Within LDA, Ge2 Si1 (Pmn21) is found to have a GH of 56.41 GPa, a VRH-averaged elastic modulus E of 137.7 GPa, a Poisson's ratio (Voigt–Reuss–Hill average) of 0.220, an empirical Vickers hardness estimate of 8.519 GPa and a polycrystalline longitudinal sound velocity of 5.918 km/s.

Within PBE+D3(BJ), α-BiF3 (relaxed from P-43m) is found to have an atomic volume of 11.7 Å^3/atom. Measurements on it find a volume of 12.10 Å³/atom (295 K, diffraction).

GaAlNP (Cm) (-2% biaxial strain in the (010) plane) was studied in GGA-PBEsol, where its electron band mass equals 0.17 m0.

A freestanding sheet of Ga1 In1 Te2 was studied in GGA-PBE, where its average in-plane Young's modulus of the sheet equals 45.87 N/m.

Al2 O6 Pb1 Ti1 (P4/mmm) was studied in r²SCAN, where its mass density equals 6.749 g/cc, its average nearest-neighbor distance ⟨dNN⟩ equals 1.967 angstrom, its a equals 3.674 angstrom, its unit-cell parameter c equals 7.383 angstrom and its mean distance between the titanium site and the 12 closest atoms equals 2.476 angstrom.

Al2 B1 Fe1 Ti3 (Fd-3m) was studied in GGA-PBE, where its net spin moment equals 0.00 μB/atom.

Within AM05, L12 MnPt3 (Pm-3m) is found to have an atomic volume of 14.4 Å^3/atom. When MnPt3 (Pm-3m) is measured, the volume is 14.83 Å³/atom (diffraction).

La1 Na1 O6 Ti2 (I-42m) (biaxial ε∥ = +1.2%, (100) plane) was studied in GGA-PBEsol, where its atomic volume equals 11.6 Å^3/atom.

B4 C4 Ca1 Ti1 (P4/m) was studied in GGA-PBE (remark: doubtful: it includes the strain energy of another functional's geometry), where its E_form equals -0.24 eV atom⁻¹.

Within GGA-PBEsol, Sn2Ge2SeS2Te (Pm) (Pm order with 44% unlike pairs) is found to have an atomic volume of 24.1 Å^3/atom.

Within HSE06@PBE, a freestanding sheet of In1 S1 (uniaxial strain of +0.75% in the sheet plane, transverse to the shortest primitive vector) is found to have a calculated E_gap of 2.36 eV.

Within r2SCAN+rVV10, Bi1 K2 Pb3 (R-3m) (remark: doubtful) is found to have a density of states within about 0.2 eV of the Fermi energy of 0.462 states/eV per atom.

Within PBE+D3(BJ), Cd1 Ga2 O6 Sn1 (P-3m1) (biaxial ε∥ = -1%, (0001) plane) is found to have an out-of-plane strain ε⊥ for the (0001) orientation of 2.170 %.

Within GGA-PBEsol, CoZnTe2 (P-4m2) is found to have a net spin moment of 0.00 μB/atom.

Within GGA-PBEsol, Ba2 Nb1 O6 Sn1 (P4/mmm) is found to have an atomic volume of 14.2 Å^3/atom.

In1 O4 Sc1 Zn1 (R3m) (-1.5% uniaxial deformation along [1-100]) was studied in HSE, where its calculated Eg^dir equals 3.465 eV.

Ca1 O6 Pb1 Zr2 (Amm2) was studied in BLYP (remark: doubtful: it includes the strain energy of another functional's geometry), where its E_form equals -3.04 eV atom⁻¹.

Al5 As3 P1 Sb1 (Cm) was studied in GFN1-xTB (tight binding), where its atomic volume equals 22.2 Å^3/atom.

A sheet of SnPtSe4 was studied in GGA-PBEsol, where its average in-plane Young's modulus of the sheet equals 66.96 N/m.

WSeS (P-6m2) was studied in GFN1-xTB (tight binding), where its calculated Eg^dir equals 1.790 eV. In experiments on WSeS (alloy, P63/mmc), the optical gap is 1.77 eV (1 layer, micro-photoluminescence peak).

C1 N1 Nb2 (P3m1) was studied in r²SCAN, where its density of states within about 0.2 eV of the Fermi energy equals 0.641 states/eV per atom.

O5 Sn1 W1 (Cc) was studied in r²SCAN, where its E_form equals -1.99 eV atom⁻¹.

Within GGA-PBE, ZrNbN2 (P4/mmm) (-1.5% uniaxial strain along [100]) is found to have an atomic volume of 11.4 Å^3/atom.

Within revPBE, S3 Se1 W2 (P-6m2) (P-6m2 ordering, 20% unlike pairs) (remark: doubtful: it includes the strain energy of another functional's geometry) is found to have a relative energy E_rel (reference: P3m1 ordering) of 0.695 meV/atom.

Hg1 Mn2 Sb4 Zn1 (P-3m1) was studied in MACE-MPA-0 (machine-learned potential) (remark: not the ground state; without LO-TO splitting), where its highest-frequency Γ mode without LO–TO splitting equals 154 1/cm.

Within HSE06@PBE, a freestanding sheet of Bi1 Sb1 Te3 (uniaxial strain of +0.75% in the sheet plane, transverse to the shortest primitive vector) is found to have a calculated Eg^dir of 1.345 eV.

Within GGA-PBE, InGa3O6 (Cm) (+2.4% uniaxial strain along [001]) (remark: doubtful: the differences between the cells may be largely numerical noise or rounding) is found to have an electron band mass of 0.20 m0.

Within PET-OMAD-S (machine-learned potential), S1 Se1 Zn2 (P3m1) (biaxial ε∥ = +1%, (0001) plane) is found to have an atomic volume of 21.1 Å^3/atom.

Cr1 N2 Zr1 (P4/mmm) was studied in PET-OMat-S (machine-learned potential), where its atomic volume equals 10.9 Å^3/atom.

B2 In1 Sb3 (Imm2) was studied in GGA-PBE, where its E_form equals 0.38 eV atom⁻¹.

A freestanding sheet of Sb2 Te3 was studied in LDA, where its E_vac − E_CBM equals 4.28 eV.

Within PW91, O4 Ti1 V1 (Pc) (biaxial ε∥ = -3%, (010) plane) is found to have a density of states within about 0.4 eV of the Fermi energy of 0.394 states/eV per atom and a highest spin moment of any atom of 0.875 μB.